Simulation summary

HSE06+D3 run on perfluoromethane in Cmc21, no. 36 finished: cell volume per atom = 13.8 Å3/atom; vs measured: CF4 (C2/c): volume 13.32 Å³/atom (diffraction)
MACE-MPA-0 (machine-learned potential) run on Ni4Si in P4/nmm, no. 129 finished: cell volume per atom = 11.8 Å3/atom
GGA-PBEsol run on Ba2PdS in R-3m finished: cell volume per atom = 32.4 Å3/atom
GGA-PBEsol run on Sc6As4SeS in C2, no. 5 finished: cell volume per atom = 19.4 Å3/atom
GFN1-xTB (tight binding) run on W2Mo2SSe7 in P3m1, +0.5% biaxial strain in the (0001) plane (remark: doubtful: it relaxed to a cell whose proportions differ from the given one's by over 8%) finished: cell volume per atom = 19.2 Å3/atom
HSE06+D3 run on CSe2 in P42/mnm, at 3 GPa finished: cell volume per atom = 24.8 Å3/atom
GGA-PBEsol run on PdSiS in Pca21, no. 29 finished: cell volume per atom = 16.0 Å3/atom
GGA-PBEsol run on AgTlCoCl4 in I-4, no. 82, magnetic configuration: parallel finished: cell volume per atom = 29.5 Å3/atom
PET-MAD-S 1.6+D3(BJ) (machine-learned potential) run on W2MoSe6 in P-6m2, no. 187 finished: cell volume per atom = 21.2 Å3/atom
r²SCAN run on Na2Li2MgZnTe4 in Cm, no. 8, +1.2% strain applied along the [010] axis finished: cell volume per atom = 27.4 Å3/atom
MACE-MPA-0 (machine-learned potential) run on InAlPAs in Cm finished: cell volume per atom = 24.8 Å3/atom
HSE run on MgCdZnS3 in P63mc, no. 186 finished: cell volume per atom = 22.7 Å3/atom
GGA-PBEsol run on Ni3GaVSe8 in R3m, no. 160 finished: cell volume per atom = 18.7 Å3/atom
PET-MAD-S 1.6 (machine-learned potential) run on Cu2ZnSiTe4 in Aem2, no. 39 finished: cell volume per atom = 26.7 Å3/atom
GGA-PBEsol run on TaAs2 in C2/m, +3% uniaxial strain along [010] finished: cell volume per atom = 18.0 Å3/atom
r²SCAN run on Pb2Hg3SeTe4 in Immm, no. 71 finished: cell volume per atom = 30.0 Å3/atom